When hexagonal Se₂Sn [P6₃/mmc] is calculated with HSE06 hybrid DFT (remark: doubtful: it includes the strain energy of another functional's geometry), the energy relative to the I4/mcm phase is 116.7 meV atom⁻¹.

When β-CuGaO₂ (-2.4% strain along [001], no Poisson relaxation) is calculated with CAM-B3LYP, the onset energy of strong light absorption (abs. coeff. 10/μm) is 4.531 eV, the reflectivity R(λ = 589 nm) is 9.845 %, the refractive index n (λ = 589 nm) is 1.915, the extinction coefficient at 589 nm is 0.000, the refractive index n (λ = 193 nm) is 2.028 and the extinction coefficient at 193 nm is 0.473.

We ran r2SCAN meta-GGA on orthorhombic Ni₅Ru [Amm2] (biaxially strained by +1.2% in the (010) plane) (remark: doubtful) and found that its average volume per atom is 11.3 Å^3/atom.

We ran PBEsol+D3 on tetragonal GeMgP₂ [I4̄2d] and found that its electron band mass is 0.35 m_0.

We ran HSE06+D3(BJ) on triclinic C₁₀H₈Cl₂F₂N₂Pt [P1̄] and found that its calculated lowest direct band-gap energy E_dir is 3.749 eV.

When tetragonal Cu₄Ni [P4₂/m] is calculated with EAM (force field), the single-crystal elastic constant C44 is 87.44 GPa, the Poisson's ratio from the Hill-averaged bulk and shear moduli is 0.311, the longitudinal sound speed in the polycrystalline material is 4.875 km/s, the polycrystalline shear wave velocity is 2.553 km/s and the ΘD (elastic) is 375.0 K.

When monoclinic C₃H₉Br₂IS [C2/c] (at p = 2 GPa) is calculated with HSE06 hybrid DFT, the calculated bandgap is 3.49 eV.

When α-cristobalite GeO₂ (under +2.4% shear between [100] and [001]) is calculated with HSE06 hybrid DFT, the average distance from each atom to its closest neighbor is 1.735 Å, the min. Ge–1NN distance is 1.732 Å and the distance from Ge to its farthest first-shell neighbor is 1.741 Å.

We ran PET-OMAD-S (machine-learned potential) on monoclinic AuInPd₄ [C2/m] (biaxially strained by -1.6% in the (001) plane) and found that its average volume per atom is 15.5 Å^3/atom.

We ran PET-OMat-S (machine-learned potential) on Hf8V3CrIr4 [Pm-3m] and found that its average volume per atom is 17.2 Å^3/atom.

When trigonal BiBr₆CsZn [P3̄1c] is calculated with r2SCAN meta-GGA, the average volume per atom is 39.9 Å^3/atom.

When monoclinic GeMgO₃ [P2₁/m] (at p = 4 GPa) is calculated with HSE06+D3, the distance from O to its farthest first-shell neighbor is 1.771 Å and the relative volume change is -6.599 %.

We ran HSE06 hybrid DFT on monoclinic HfS₅SeSn₂ [Cm] and found that its calculated bandgap is 1.38 eV.

When tetragonal CuGeHfSi [P4/nmm] is calculated with MACE-MPA-0 (machine-learned potential), the average volume per atom is 15.8 Å^3/atom.

When tetragonal AlNi₄Zr₅ [P4/m] (-1.6% strain applied along the [110] axis) is calculated with r2SCAN meta-GGA, the near-Fermi-level density of states (DOS, window half-width ≈ 0.2 eV) is 0.626 states/eV per atom, the elastic strain energy is 1.898 meV atom⁻¹ and the uniaxial stress (+ tensile, − compressive) is -2.091 GPa.

When tetragonal Ag₂CoCu [P4/mmm] is calculated with rSCAN, the near-Fermi-level density of states (DOS, window half-width ≈ 0.2 eV) is 0.389 states/eV per atom and the largest single-site spin moment (m_max) is 2.054 Bohr magnetons.

We ran r2SCAN+D3(BJ) on MgAl2Nb6C3 [Cc] and found that its average volume per atom is 14.7 Å^3/atom.

We ran PET-OMat-S (machine-learned potential) on orthorhombic Cr₄MnW [Pmma] and found that its average volume per atom is 12.7 Å^3/atom.

We ran MACE-MPA-0 (machine-learned potential) on 3R-AgInO₂ and found that its average volume per atom is 15.6 Å^3/atom. Experimentally, it has a volume of 14.63 Å³/atom (diffraction).

We ran PET-OMat-S (machine-learned potential) on monoclinic CoMnNi₂Pd₂ [P2/m] (-0.75% strain applied along the [010] axis) and found that its average volume per atom is 12.8 Å^3/atom.

We ran HLE17 on hexagonal AlAu₂Ca [P6₃/mmc] (lattice parameters set to CaCu₂Al values) and found that its calculated bandgap is 0.00 eV.

When triclinic C₁₆H₄F₆P₂O₂ [P1̄] is calculated with r2SCAN+D3(BJ) (remark: doubtful), the hole conductivity effective mass (directional harmonic mean) is 2.501 m_0.

We ran rMS-RPBEl on V4FeIr5 [P4/mmm] (remark: doubtful: it includes the strain energy of another functional's geometry) and found that its E_form is -0.46 eV/atom.

We ran r2SCAN meta-GGA on monoclinic AlIn₄P₂Sb₃ [C2] (under +3.6% shear between [001] and [010]) and found that its calculated bandgap is 0.64 eV.

We ran WC on tetragonal Co₅Hf₄Mg [P4/mmm] and found that its near-Fermi-level density of states (DOS, window half-width ≈ 0.2 eV) is 0.985 states/eV per atom.

We ran rVV10 on monoclinic Br₁₂OsTe₂ [C2/m] and found that its calculated bandgap is 0.00 eV.

We ran r2SCAN meta-GGA on monoclinic B₄CoFeNi₂ [Pm] and found that its average volume per atom is 7.7 Å^3/atom.

When orthorhombic Au₂K₂SnTe₄ [C222] is calculated with DFT (PBEsol), the average volume per atom is 31.4 Å^3/atom.

When B2 AlNi is calculated with LDA (VWN), the near-Fermi-level density of states (DOS, window half-width ≈ 0.2 eV) is 0.409 states/eV per atom and the mean magnitude of the group velocity on the Fermi surface is 7.439 10⁵ m/s.

When C10H8Br2Cl2N2Pt [P-1] (at 2 GPa) is calculated with r2SCANh, the calculated lowest direct band-gap energy E_dir is 2.865 eV.

When wolframite InTaO4 [P2/c] (+2% biaxial strain in the (010) plane, other dimensions held) is calculated with DD-RSH-CAM, the calculated lowest direct band-gap energy E_dir is 6.116 eV and the 50th-percentile optical transition energy is 10.46 eV.

We ran PBEsol+DMFT on tetragonal Mn₂NbNi₄Ta [P4/mmm] (+1% strain applied along the [001] axis) and found that its maximum PM-phase persistent d-shell moment is 2.130 Bohr magnetons and its largest instantaneous d-shell magnetic moment is 2.751 Bohr magnetons.